Computed values

YSeF in No. 62 by the learned potential PET-MAD, at its own relaxed structure and not DFT's => MLIP-relaxed volume 21.54 Å^3/atom, MLFF-predicted E$_{form}$ after MLFF relaxation -3.237 eV atom⁻¹, ΔE$_{MLIP}$ vs. competing phases (all phases MLIP-relaxed) -6 meV atom⁻¹; vs measured: volume 21.28 Å³/atom (diffraction)
titanium tantalum vanadium nitride (Ti$_{2}$TaVN$_{6}$) in No. 115 by the learned potential PET-OMATPES, at its own relaxed structure and not DFT's => MLIP-relaxed volume 10.70 Å^3/atom, ΔE$_{MLIP}$ vs. competing phases (all phases MLIP-relaxed) 124 meV atom⁻¹
Y2Te3 in R-3c by the learned potential PET-MAD, at its own relaxed structure and not DFT's => MLIP-relaxed volume 35.97 Å^3/atom, MLFF-predicted E$_{form}$ after MLFF relaxation -1.684 eV atom⁻¹, ΔE$_{MLIP}$ vs. competing phases (all phases MLIP-relaxed) 35 meV atom⁻¹
palladium phosphide (Pd$_{3}$P) in No. 59 by the learned potential PET-MAD, at its own relaxed structure and not DFT's => MLIP-relaxed volume 15.03 Å^3/atom, MLFF-predicted E$_{form}$ after MLFF relaxation -0.393 eV atom⁻¹, ΔE$_{MLIP}$ vs. competing phases (all phases MLIP-relaxed) 126 meV atom⁻¹; vs measured: Pd3P (Pnma): volume 14.35 Å³/atom (diffraction)
Co$_{2}$B$_{2}$O$_{3}$Se$_{3}$ in No. 155 by the learned potential PET-OMATPES, at its own relaxed structure and not DFT's => MLIP-relaxed volume 14.23 Å^3/atom, MLFF-predicted E$_{form}$ after MLFF relaxation -0.751 eV atom⁻¹, ΔE$_{MLIP}$ vs. competing phases (all phases MLIP-relaxed) 683 meV atom⁻¹
LaBiZnO4 in P212121 by the learned potential PET-MAD, at its own relaxed structure and not DFT's => MLIP-relaxed volume 15.78 Å^3/atom, MLFF-predicted E$_{form}$ after MLFF relaxation -2.224 eV atom⁻¹, ΔE$_{MLIP}$ vs. competing phases (all phases MLIP-relaxed) 69 meV atom⁻¹
aluminum phosphide (Al$_{71}$P$_{8}$) in No. 143 by the learned potential PET-MAD, at its own relaxed structure and not DFT's => MLIP-relaxed volume 17.00 Å^3/atom, MLFF-predicted E$_{form}$ after MLFF relaxation -0.068 eV atom⁻¹, ΔE$_{MLIP}$ vs. competing phases (all phases MLIP-relaxed) 81 meV atom⁻¹
BeCu$_{2}$GeO$_{4}$ in No. 132 by the learned potential PET-MAD, at its own relaxed structure and not DFT's => MLIP-relaxed volume 11.28 Å^3/atom, MLFF-predicted E$_{form}$ after MLFF relaxation -1.529 eV atom⁻¹, ΔE$_{MLIP}$ vs. competing phases (all phases MLIP-relaxed) 93 meV atom⁻¹
gadolinium oxide (GdO) in No. 11 by the learned potential PET-OMATPES, at its own relaxed structure and not DFT's => MLIP-relaxed volume 22.02 Å^3/atom, MLFF-predicted E$_{form}$ after MLFF relaxation -3.004 eV atom⁻¹, ΔE$_{MLIP}$ vs. competing phases (all phases MLIP-relaxed) 109 meV atom⁻¹
zirconium antimonide (ZrSb) in No. 129 by the learned potential PET-MAD, at its own relaxed structure and not DFT's => MLIP-relaxed volume 24.20 Å^3/atom, MLFF-predicted E$_{form}$ after MLFF relaxation -0.746 eV atom⁻¹, ΔE$_{MLIP}$ vs. competing phases (all phases MLIP-relaxed) 72 meV atom⁻¹
scandium silicide (Sc$_{2}$Si) in No. 148 by the learned potential PET-MAD, at its own relaxed structure and not DFT's => MLIP-relaxed volume 20.35 Å^3/atom, MLFF-predicted E$_{form}$ after MLFF relaxation -0.720 eV atom⁻¹, ΔE$_{MLIP}$ vs. competing phases (all phases MLIP-relaxed) 16 meV atom⁻¹
NiN$_{2}$O$_{6}$ in No. 147 by the learned potential PET-OMATPES, at its own relaxed structure and not DFT's => MLIP-relaxed volume 10.30 Å^3/atom, MLFF-predicted E$_{form}$ after MLFF relaxation -0.425 eV atom⁻¹, ΔE$_{MLIP}$ vs. competing phases (all phases MLIP-relaxed) -72 meV atom⁻¹; vs measured: NiN2O6 (phase not stated): formation enthalpy -101.5 kcal/mol, or -0.4891 eV/atom (298 K); NiN2O6 (Pa-3): volume 10.85 Å³/atom (diffraction)
AuAl in P4/nmm by the learned potential PET-MAD, at its own relaxed structure and not DFT's => MLIP-relaxed volume 17.29 Å^3/atom, MLFF-predicted E$_{form}$ after MLFF relaxation -0.303 eV atom⁻¹, ΔE$_{MLIP}$ vs. competing phases (all phases MLIP-relaxed) 98 meV atom⁻¹; vs measured: AuAl (phase not stated): formation enthalpy -77.4 kJ/mol, or -0.401 eV/atom (assumed ordered)
strontium rhodium fluoride (Sr$_{2}$RhF$_{7}$) in No. 14 by the learned potential PET-MAD, at its own relaxed structure and not DFT's => MLIP-relaxed volume 13.88 Å^3/atom, MLFF-predicted E$_{form}$ after MLFF relaxation -3.303 eV atom⁻¹, ΔE$_{MLIP}$ vs. competing phases (all phases MLIP-relaxed) -7 meV atom⁻¹
silver strontium oxide (Ag$_{2}$Sr$_{2}$O$_{3}$) in No. 12 by the learned potential PET-MAD, at its own relaxed structure and not DFT's => MLIP-relaxed volume 20.75 Å^3/atom, MLFF-predicted E$_{form}$ after MLFF relaxation -1.690 eV atom⁻¹, ΔE$_{MLIP}$ vs. competing phases (all phases MLIP-relaxed) 129 meV atom⁻¹
copper phosphide (CuP) in No. 139 by the learned potential PET-MAD, at its own relaxed structure and not DFT's => MLIP-relaxed volume 16.95 Å^3/atom, MLFF-predicted E$_{form}$ after MLFF relaxation -0.033 eV atom⁻¹, ΔE$_{MLIP}$ vs. competing phases (all phases MLIP-relaxed) 97 meV atom⁻¹
cobalt tungsten nitride (CoWN$_{2}$) in No. 194 by the learned potential PET-OMATPES, at its own relaxed structure and not DFT's => MLIP-relaxed volume 9.79 Å^3/atom, MLFF-predicted E$_{form}$ after MLFF relaxation -0.308 eV atom⁻¹, ΔE$_{MLIP}$ vs. competing phases (all phases MLIP-relaxed) 5 meV atom⁻¹
Ag2CaWS4 in P-1 by the learned potential PET-MAD, at its own relaxed structure and not DFT's => MLIP-relaxed volume 20.91 Å^3/atom, MLFF-predicted E$_{form}$ after MLFF relaxation -0.959 eV atom⁻¹, ΔE$_{MLIP}$ vs. competing phases (all phases MLIP-relaxed) 41 meV atom⁻¹
lanthanum vanadium phosphide (LaVP$_{2}$) in No. 140 by the learned potential PET-OMATPES, at its own relaxed structure and not DFT's => MLIP-relaxed volume 21.17 Å^3/atom, MLFF-predicted E$_{form}$ after MLFF relaxation -0.947 eV atom⁻¹, ΔE$_{MLIP}$ vs. competing phases (all phases MLIP-relaxed) 409 meV atom⁻¹
yttrium iridium boride (YIrB) in No. 11 by the learned potential PET-MAD, at its own relaxed structure and not DFT's => MLIP-relaxed volume 15.90 Å^3/atom, MLFF-predicted E$_{form}$ after MLFF relaxation -0.735 eV atom⁻¹, ΔE$_{MLIP}$ vs. competing phases (all phases MLIP-relaxed) 88 meV atom⁻¹
barium carbide (Ba$_{2}$C$_{3}$) in No. 71 by the learned potential PET-MAD, at its own relaxed structure and not DFT's => MLIP-relaxed volume 23.11 Å^3/atom, MLFF-predicted E$_{form}$ after MLFF relaxation -0.171 eV atom⁻¹, ΔE$_{MLIP}$ vs. competing phases (all phases MLIP-relaxed) -60 meV atom⁻¹
RbInGeCl6 in P2_1, No. 4 by the learned potential PET-MAD, at its own relaxed structure and not DFT's => MLIP-relaxed volume 38.12 Å^3/atom, MLFF-predicted E$_{form}$ after MLFF relaxation -1.362 eV atom⁻¹, ΔE$_{MLIP}$ vs. competing phases (all phases MLIP-relaxed) 101 meV atom⁻¹
Mg3Ta2N4 in Cmcm by the learned potential PET-MAD, at its own relaxed structure and not DFT's => MLIP-relaxed volume 11.10 Å^3/atom, MLFF-predicted E$_{form}$ after MLFF relaxation -0.875 eV atom⁻¹, ΔE$_{MLIP}$ vs. competing phases (all phases MLIP-relaxed) 344 meV atom⁻¹
intermetallic NbZn in No. 129 by the learned potential PET-MAD, at its own relaxed structure and not DFT's => MLIP-relaxed volume 16.69 Å^3/atom, MLFF-predicted E$_{form}$ after MLFF relaxation 0.035 eV atom⁻¹, ΔE$_{MLIP}$ vs. competing phases (all phases MLIP-relaxed) 236 meV atom⁻¹
gadolinium gallium oxide (Gd$_{3}$GaO$_{6}$) in No. 160 by the learned potential PET-OMATPES, at its own relaxed structure and not DFT's => MLIP-relaxed volume 13.71 Å^3/atom, MLFF-predicted E$_{form}$ after MLFF relaxation -3.246 eV atom⁻¹, ΔE$_{MLIP}$ vs. competing phases (all phases MLIP-relaxed) 108 meV atom⁻¹; vs measured: Gd3GaO6 (Cmc21): volume 13.90 Å³/atom (293 K, diffraction)
tungsten germanide (W$_{5}$Ge$_{3}$) in No. 140 by the learned potential PET-MAD, at its own relaxed structure and not DFT's => MLIP-relaxed volume 15.07 Å^3/atom, MLFF-predicted E$_{form}$ after MLFF relaxation 0.215 eV atom⁻¹, ΔE$_{MLIP}$ vs. competing phases (all phases MLIP-relaxed) 215 meV atom⁻¹
Sc2Te3 in R-3 by the learned potential PET-MAD, at its own relaxed structure and not DFT's => MLIP-relaxed volume 30.59 Å^3/atom, MLFF-predicted E$_{form}$ after MLFF relaxation -1.462 eV atom⁻¹, ΔE$_{MLIP}$ vs. competing phases (all phases MLIP-relaxed) -51 meV atom⁻¹; vs measured: Sc2Te3 (Fddd): volume 29.41 Å³/atom (298 K, diffraction)
intermetallic CaIr$_{3}$ in No. 221 by the learned potential PET-MAD, at its own relaxed structure and not DFT's => MLIP-relaxed volume 16.13 Å^3/atom, MLFF-predicted E$_{form}$ after MLFF relaxation 0.035 eV atom⁻¹, ΔE$_{MLIP}$ vs. competing phases (all phases MLIP-relaxed) 433 meV atom⁻¹
HgBe3O4 in P-62c by the learned potential PET-MAD, at its own relaxed structure and not DFT's => MLIP-relaxed volume 9.88 Å^3/atom, MLFF-predicted E$_{form}$ after MLFF relaxation -2.158 eV atom⁻¹, ΔE$_{MLIP}$ vs. competing phases (all phases MLIP-relaxed) 179 meV atom⁻¹
ZrSi$_{2}$N$_{4}$ in No. 91 by the learned potential PET-MAD, at its own relaxed structure and not DFT's => MLIP-relaxed volume 10.04 Å^3/atom, MLFF-predicted E$_{form}$ after MLFF relaxation -1.044 eV atom⁻¹, ΔE$_{MLIP}$ vs. competing phases (all phases MLIP-relaxed) 411 meV atom⁻¹
copper gold oxide (Cu$_{2}$AuO$_{3}$) in No. 131 by the learned potential PET-MAD, at its own relaxed structure and not DFT's => MLIP-relaxed volume 12.01 Å^3/atom, MLFF-predicted E$_{form}$ after MLFF relaxation -0.417 eV atom⁻¹, ΔE$_{MLIP}$ vs. competing phases (all phases MLIP-relaxed) 121 meV atom⁻¹
intermetallic AuSn$_{2}$ in No. 225 by the learned potential PET-MAD, at its own relaxed structure and not DFT's => MLIP-relaxed volume 25.54 Å^3/atom, MLFF-predicted E$_{form}$ after MLFF relaxation -0.066 eV atom⁻¹, ΔE$_{MLIP}$ vs. competing phases (all phases MLIP-relaxed) 25 meV atom⁻¹; vs measured: AuSn2 (Pbca): formation enthalpy -10.14 kcal/mol, or -0.1466 eV/atom (298.15 K); AuSn2 (Pbca): volume 23.88 Å³/atom (diffraction)